In$_{2}$Li$_{3}$ (space group R$\bar{3}$m); RPBE; V/N 19.9 Å^3/atom [experiment: volume 19.18 Å³/atom (diffraction)]
TiSiC2 (space group P3m1); GGA-PBEsol; V/N 11.5 Å^3/atom
B$_{2}$PSb (space group R3m), +2% equibiaxial strain in (0001); rev-vdW-DF2; V/N 15.6 Å^3/atom
A15 GeV$_{3}$ (space group Pm$\bar{3}$n); r²SCAN; V/N 13.3 Å^3/atom [experiment: volume 13.61 Å³/atom (diffraction)]
cubic perovskite cesium calcium chloride; GGA-PBE; V/N 32.8 Å^3/atom
zinc blende aluminum arsenide (space group F$\bar{4}$3m), under 2 GPa; r²SCAN; V/N 22.3 Å^3/atom [experiment: AlAs (F-43m) at ambient pressure: volume 22.67 Å³/atom (diffraction)]
BaHgO$_{2}$ (space group R$\bar{3}$m), -1% equibiaxial strain in (0001); SCAN; V/N 23.7 Å^3/atom [experiment: unstrained BaHgO2 (P6322): volume 20.59 Å³/atom (diffraction)]
LiAsF6 (space group R-3); GGA-PBEsol (remark: doubtful); V/N 12.0 Å^3/atom